First-principles data

When CsCl-type LiHg is calculated with MS2, the N(E) within ~0.2 eV of E_F is 0.307 states/eV per atom and the average v_F is 11.93 10⁵ m/s.
We ran PW91 on Cr₃GaO (Pm3̄m) (with the lattice vectors of Cr₃GaN) and found that its total magnetic moment per atom is 0.00 μB/atom.
When HfTi₂C₂N (P3̄m1) is calculated with PET-OMAD-S (machine-learned potential), the B_0 is 247 GPa.
We ran GFN1-xTB (tight binding) on tetragonal silver iodide (biaxially strained by +3% in the (001) plane, cell otherwise fixed) (remark: doubtful: it relaxed to a cell whose proportions differ from the given one's by over 8%) and found that its calculated electronic band gap is 3.07 eV. Experiment gives unstrained AgI (wurtzite, P63mc) a band gap of 2.8 eV (300 K).
We ran rigid-ion Morse (force field) on MgZnO₂ (P4mm) and found that its average volume per atom is 9.3 Å3/atom.
When InAl2As3 (P3m1) is calculated with DFT-PBE, the average volume per atom is 25.4 Å3/atom.
When YSc2In2N5 (Immm) (-0.8% biaxial strain in the (001) plane) is calculated with DFT-PBE, the m_h* (harmonic average over directions) is 0.480 m_e, the E_strain is 1.920 meV/atom and the mean biaxial stress (tension positive) is -3.035 GPa.
We ran DFT-PBEsol on Sc₃In₃GaN₇ (R3m) (biaxial ε_∥ = +0.75%, (0001) plane) and found that its (0001) out-of-plane strain is -0.377 %.
We ran DFT-PBEsol on TlLiNiF₄ (I4mm) and found that its average volume per atom is 15.2 Å3/atom.
When marcasite-type FeSe2 (Pnnm) (+1.5% uniaxial strain along [001]) is calculated with DFT-HSE06 (remark: doubtful), the calculated direct gap E_g,dir is 2.178 eV.
We ran AM05 on MnFeCo₃Pd₃ (P4mm) and found that its N(E) within ~0.2 eV of E_F is 1.012 states/eV per atom, its spin polarization near the Fermi level is -34.02 % and its highest spin magnetic moment among all atomic sites is 3.144 μ_B.
When α-GeSe (Pnma) (+1% biaxial strain in the (100) plane) is calculated with rVV10, the first-shell Ge bond distance (max.) is 2.649 angstrom and the (100) out-of-plane strain is -0.509 %.
We ran PBE+D3(BJ) on niobium disulfide (P3̄m1) (with the lattice vectors of PtS₂) and found that its B_0 is 95 GPa. In the lab, NbS2 (3-layer polytype, R3m) shows a bulk modulus of 57 GPa (powder X-ray diffraction in a diamond anvil cell to 14 GPa).
When CdCuO₂ (P4/mmm) is calculated with revTPSS, the N(E) within ~0.2 eV of E_F is 0.584 states/eV per atom and the average v_F is 3.484 10⁵ m/s.
We ran MACE-MPA-0 (machine-learned potential) on Mo2CrN3 (R32) and found that its B_0 is 354 GPa.
When Ba₄TiSnO₈ (C2/m) is calculated with WC, the calculated direct gap E_g,dir is 2.904 eV.
When Mn₂FeGe (Ama2) (-1.5% strain applied along the [001] axis) is calculated with DFT-PBE, the lattice parameter along the a axis is 4.173 angstrom, the lattice parameter b is 8.991 angstrom, the lattice parameter c is 5.056 angstrom, the mass density is 8.346 g/cm³, the avg. NN distance r_NN is 2.468 angstrom and the shortest center-to-vertex distance in the Mn coordination polyhedron is 2.431 angstrom.
We ran PET-OMat-S (machine-learned potential) on CoCu (P4/mmm) and found that its average volume per atom is 11.4 Å3/atom.
We ran DFT-PBEsol on BAlAsSb (P3m1) and found that its average volume per atom is 20.5 Å3/atom.
We ran DFT-r2SCAN on B11 TiAu (P4/nmm) and found that its mass density is 12.05 g/cm³, its avg. NN distance r_NN is 2.721 angstrom, its lattice parameter along the a axis is 3.327 angstrom, its lattice parameter c is 6.094 angstrom and its average nearest-neighbor distance at the 12-coordinate Au site is 2.937 angstrom. In the lab, it shows a = 3.335, c = 6.028 Å.
When Pb₂HfTiO₆ (R3m) is calculated with DFT-PBE (remark: without LO-TO splitting), the highest-frequency Γ mode without LO–TO splitting is 778 cm^-1.
When Ge₃Si₅ (Amm2) (biaxial ε_∥ = -2%, (100) plane) is calculated with DFT-PBEsol, the lattice parameter along the a axis is 3.947 angstrom, the lattice parameter b is 7.642 angstrom, the lattice parameter c is 10.79 angstrom, the mass density is 3.655 g/cm³, the avg. NN distance r_NN is 2.345 angstrom and the shortest center-to-vertex distance in the Ge coordination polyhedron is 2.362 angstrom.
When SnGe (Pmna) (+1% biaxial strain in the (001) plane) is calculated with DFT-r2SCAN, the first-shell Sn bond distance (max.) is 2.836 angstrom and the (001) out-of-plane strain is -0.856 %.
When Hf₃ZrO₈ (Amm2) (-1.6% strain applied along the [100] axis) is calculated with HSE06@PBE, the calculated electronic band gap is 6.35 eV.